Calculated properties

1. nitratine (sodium nitrate) in R-3c, No. 167, -0.5% uniaxial strain along [11-20]: PET-MAD-S 1.6 (machine-learned potential) volume per atom 12.2 Å³ per atom; vs experimental value: unstrained NaNO3 (R-3c): volume = 12.48 Å³/atom (293 K, diffraction)
2. RuNi3CuAl5 in P4mm, No. 99: rSCAN density of states within about 0.2 eV of the Fermi energy 0.304 states/eV per atom